Calculated properties

Q: What does DFT (PBEsol) give for ordered GaAs0.5Sb0.5 (P3m1, trigonal) (at 8 GPa)?
A: The atomic volume is 23 A^3/atom.

Task: estimate the DFT (PBEsol) result for silver bismuth sulfide (P-4m2, tetragonal).
Answer: atomic volume 27 A^3/atom
As measured, AgBiS2 (P-3m1) has a volume of 22.79 Å³/atom (diffraction).

Q: What does r²SCAN+rVV10 give for NiZrO3 (R-3, rhombohedral) (+1.5% (10-10) biaxial strain)?
A: The atomic volume is 11 A^3/atom.

Task: estimate the DFT (PBEsol) result for BaSrAlTaO6 (F-43m, cubic).
Answer: atomic volume 12 A^3/atom

Task: estimate the sX-LDA result for CsTlSe (P4/nmm, tetragonal).
Answer: atomic volume 36 A^3/atom

Task: estimate the DFT (PBEsol) result for ordered Mg0.5Zn0.5S0.5Se0.5 (R3m, rhombohedral) (+3% (10-10) biaxial strain).
Answer: atomic volume 23 A^3/atom

Q: What does SevenNet-l3i5 (machine-learned potential) give for LaHg3Al (I4mm, tetragonal) (-0.5% (001) biaxial strain)?
A: The atomic volume is 25 A^3/atom.

Task: estimate the GAM result for Cu2CaGeTe4 (I-42m, tetragonal) (-1.6% (100) biaxial strain).
Answer: atomic volume 33 A^3/atom